DFT results

Experiment gives SnS (Pnma) a volume of 24.19 Å³/atom (diffraction). Calculations on SnS (Pm3̄m, no. 221) with DFT (LDA) yield a volume of 20.4 Å³/atom.
Calculations on ordered MgSn₀.₇₅Ge₀.₂₅P₂ (P1, no. 1) with DFT-r2SCAN yield a volume of 24.2 Å³/atom.
With DFT-r2SCAN, we obtain for ordered Hf₀.₅Zr₀.₅ (P6̄m2, no. 187) ((0001) in-plane biaxial strain of +1%) a lattice constant a of 3.251 Å, a lattice constant c of 5.063 Å, a density of 9.663 g/cm³, a mean distance to the nearest neighbour of 3.152 Å, a shortest distance from Zr to its first shell of neighbours of 3.152 Å and a longest distance from Zr to its first shell of neighbours of 3.251 Å.
Calculations on ReWTe₄ (Cmm2, no. 35) with DFT (LDA) yield a density of states within about 0.2 eV of the Fermi level of 0.367 states/eV per atom.
Calculations on NiCo₄WSi₉ (R3m, no. 160) with DFT-PBEsol yield a volume of 12.9 Å³/atom.
With PET-OMAD-S (machine-learned potential), we obtain for CsLaPb2O6 (P4/mmm) a volume of 15.8 Å³/atom.
Calculations on Ga₃PAs₂ (P3̄m1, no. 164) with DFT-PBEsol yield a density of states within about 0.2 eV of the Fermi level of 0.457 states/eV per atom, a shear modulus (Hill average) of 30.11 GPa, a Young's modulus (Hill average) of 81.02 GPa, an elastic constant C11 of 129.8 GPa, an elastic constant C12 of 61.19 GPa and an elastic constant C13 of 71.61 GPa.
Calculations on Cu₂BeGeS₄ (Aem2, no. 39) with SevenNet-0 (machine-learned potential) yield a bulk modulus of 73 GPa.
Calculations on Al₂AuCuTe₄ (I4̄, no. 82) (pressure: 2 GPa) with DFT-PBEsol yield an electron effective mass of 0.09 m_e.
Calculations on Rh2CoAs (I4/mmm) with DFT-PBEsol (remark: without LO-TO splitting) yield a highest zone-center phonon of 262 cm-1.
With DFT-r2SCAN, we obtain for BaB2O4 (R3c) (-1% uniaxial strain along [0001]) an energy relative to the unstrained cell of 0.211 meV/atom and a uniaxial stress, positive in tension of -0.499 GPa.
Calculations on In₃BP₄ (R3̄m, no. 166) (pressure: 6 GPa) with BEEF-vdW yield a volume of 17.3 Å³/atom.